Computed values

According to SevenNet-0 (machine-learned potential), Li4Ta3NbO12 (Im-3m) (remark: without LO-TO splitting) has a top zone-centre optical mode of 942 1/cm.
According to GGA-PBEsol, CdZn4S2Se3 (R3m) has a formation energy of -0.69 eV/atom.
According to r2SCAN+D3(BJ), B₅P₂AsBi₂ (C2) (at 5 GPa) has an orientationally averaged electronic relative permittivity ε_r,∞ of 11.71 and an orientationally averaged refractive index in the long-wavelength limit of 3.422.
According to GGA-PBEsol, Pt₂Te (P6₃/mmc) (+3% uniaxial strain along [1-100]) has an average DOS within approximately ±0.2 eV of the Fermi level of 0.479 states/eV per atom, a strain energy of 5.084 meV atom⁻¹ and a uniaxial tensile stress (negative in compression) of 2.903 GPa.
According to CAM-B3LYP+SOC, In2Ga2AlN5 (R3m) has a theoretical bandgap of 4.63 eV.
At the DFT-LDA level, L12 Pt₃Ni (Pm3̄m) shows an average DOS within approximately ±0.2 eV of the Fermi level of 1.610 states/eV per atom, a Fermi velocity averaged over the Fermi surface of 2.892 10⁵ m/s and a maximum local spin moment of 0.610 Bohr magnetons.
According to GGA-PBEsol, PtBa₄ (Pm3̄m) (remark: without LO-TO splitting) has a top zone-centre optical mode of 98 1/cm.
At the SevenNet-0 (machine-learned potential) level, CuLuOTe (P4/nmm) shows a formation energy of -1.87 eV/atom.
According to MACE-MPA-0 (machine-learned potential), K₂RbCsO₄ (C2) has a maximum zone-centre phonon frequency ω_max of the modelled cell of 780.6 1/cm and a CsKO₂–RbKO₂ mixing energy (C2/c endmembers as reference) of 1.161 meV atom⁻¹.
At the vdW-DF level, ZrS₂ (R3̄m) shows a lowest optical phonon frequency at Γ (imaginary shown as negative) of 126.0 1/cm.
At the HISS+SOC level, Ga₃PSb₂ (P3m1) shows a V/N of 25.4 A^3/atom.
At the AM05 level, Cr₅Ta₃ (P4/mmm) shows a formation energy of 0.01 eV/atom.
According to CHGNet 0.3.0+D3(BJ) (machine-learned potential), N (P4₂/mnm) (remark: without LO-TO splitting) has a top zone-centre optical mode of 2352 1/cm. Experimentally, N2 (Pa-3) has a highest zone-centre phonon of 2328 cm⁻¹ (Raman).
According to PET-OMat-S (machine-learned potential), AlTa₇ (Cmmm) has a V/N of 18.0 A^3/atom.
At the r2SCAN+D3(BJ) level, trigonal Se (-1.5% biaxial strain in the (10-10) plane) (remark: without LO-TO splitting) shows a top zone-centre optical mode of 237 1/cm. Measurements on unstrained Se (chain-structured selenium, P3121) find a highest zone-centre phonon of 236 cm⁻¹ (powder, Raman spectroscopy).
At the revTPSS level, Al₂CaS₄ (I422) shows a conduction-band effective mass of 0.50 m_0.
At the PET-MAD-S 1.6 (machine-learned potential) level, In₄Al₂AsBi₅ (P3m1) (on the lattice of In4Al2AsSb5) (remark: without LO-TO splitting) shows a top zone-centre optical mode of 313 1/cm.
At the r2SCAN+rVV10 level, ZrTi2S2Se4 (C2) (remark: without LO-TO splitting) shows a top zone-centre optical mode of 332 1/cm.
According to HSE, LiMgLaPd2 (I-4m2) (+0.8% uniaxial strain along [100]) has a theoretical bandgap of 0.00 eV.
According to GGA-PBEsol, TiW₂Nb₂Ta (Cmmm) has a compression modulus of 205 GPa.
At the r2SCAN+SOC level, SnPdPt₂ (Pmmm) (on the lattice of Pt2PdAl) shows an average DOS within approximately ±0.4 eV of the Fermi level of 0.288 states/eV per atom.
At the r²SCAN level, η-Hf₃N₂ shows an average DOS within approximately ±0.2 eV of the Fermi level of 0.254 states/eV per atom, an intraband plasma frequency ω_p (isotropic average) of 3.619 eV, a basal-plane Drude plasma energy ħω_p of 3.246 eV, an intraband plasma frequency ω_p (E ∥ c) of 4.269 eV, a product of resistivity and electron mean free path, averaged over directions of 20.47 10⁻¹⁶ Ω m² and a ρλ perpendicular to the c-axis of 23.27 10⁻¹⁶ Ω m².
At the HSE level, Ag2Zn2AlGaTe6 (P1) (at 6 GPa) shows a theoretical E_g^dir of 1.457 eV.
At the PBEsol on HSE06 bands + spin-orbit coupling level, Sc₂S₂Te (Immm) shows a μ_n (directional avg., T = 300 K) of 56.14 cm² V⁻¹ s⁻¹, an electron mobility (strain-plane average, 300 K) of 63.61 cm² V⁻¹ s⁻¹, a 300 K electron mobility, perpendicular to the plane of strain of 41.19 cm² V⁻¹ s⁻¹, a directionally averaged hole mobility at 300 K of 148.2 cm² V⁻¹ s⁻¹, a hole mobility at 300 K averaged over directions in the strained plane of 90.45 cm² V⁻¹ s⁻¹ and an out-of-plane hole mobility at 300 K (normal to the strain plane) of 263.7 cm² V⁻¹ s⁻¹.